With r2SCAN meta-GGA, we obtain for BiNbO4 [Pbcn, orthorhombic] a hole effective mass (harmonic mean over directions) of 1.026 m_e.
With MACE-MPA-0 (machine-learned potential), we obtain for LiCo2Si [Fm-3m, cubic] an enthalpy of formation of -0.39 eV atom⁻¹.
Calculations on MgCd4Te5 [I-4, tetragonal] with DFT (PBEsol) yield a stiffness matrix element C44 of 18.88 GPa, a highest zone-center phonon frequency of the computed cell of 241.1 1/cm, a Poisson's ratio (Voigt–Reuss–Hill average) of 0.349, an isotropic aggregate VP of 3.271 km s⁻¹, an isotropic aggregate VS of 1.577 km s⁻¹ and an elastic Debye temperature θD of 162.9 K.
With Stillinger-Weber (force field), we obtain for Cd2HgSTe2 [Imm2, orthorhombic] a volume of 30.7 Å^3/atom.
With r2SCAN+SOC, we obtain for Cd4LaY [F-43m, cubic] (cell parameters taken from Mg4LaY) a calculated band gap of 0.00 eV.
Calculations on BaCuF4 [P4/mbm] with WC (remark: without LO-TO splitting) yield an ω_max(Γ) of 481 1/cm.
Calculations on B2 ZrZn with MACE-MPA-0 (machine-learned potential) yield a volume of 18.6 Å^3/atom. As measured, ZrZn (Pm-3m) has a volume of 18.56 Å³/atom (diffraction).
With Stillinger-Weber (force field), we obtain for Hg5Se2Te3 [R3m, rhombohedral] (+1.5% axial strain along [1-100] at fixed cross-section) a strain energy per atom of 1.499 meV atom⁻¹ and a tension-positive uniaxial stress of 1.012 GPa.